CdCuO₂ in P4̄m2
functional: GGA-PBEsol
V/N: 12 Å^3/atom

rock-salt ZrN in Fm3̄m, +2% uniaxial strain along [001]
functional: GGA-PBE
V/N: 12 Å^3/atom
experiment: unstrained ZrN (Fm-3m): volume 11.99 Å³/atom (diffraction)

Pb₂ZrSnO₆ in R3m, at 7.5 GPa
functional: DFT-LDA
V/N: 13 Å^3/atom

hexagonal GeSb₂Te₄
functional: rVV10
V/N: 33 Å^3/atom

ferroelectric LiNbO₃ in R3c, +1.5% biaxial strain in the (0001) plane
functional: DFT-LDA
V/N: 10 Å^3/atom
experiment: unstrained LiNbO3 (R3c): volume 10.55 Å³/atom (diffraction)

Bi₃AlO₆ in R3
functional: GGA-PBEsol
V/N: 14 Å^3/atom

Ti₂CuAl in P4/mmm, -1% biaxial strain in the (001) plane
functional: GGA-PBEsol
V/N: 15 Å^3/atom

Co2P in Fm-3m
functional: optB86b-vdW
V/N: 11 Å^3/atom
experiment: Co2P (Pnma): volume 10.92 Å³/atom (diffraction)

Na₂GeO₃ in Cmc2₁, at 10 GPa
functional: AM05
V/N: 12 Å^3/atom
experiment: Na2GeO3 (Cmc21) at ambient pressure: volume 13.78 Å³/atom (diffraction)

Ti₂NP in R3̄m
functional: RPBE
V/N: 13 Å^3/atom

In₅SbAs₄ in R3m
functional: GGA-PBEsol
V/N: 29 Å^3/atom

TaI₄ in P4/mcc
functional: GGA-PBEsol
V/N: 44 Å^3/atom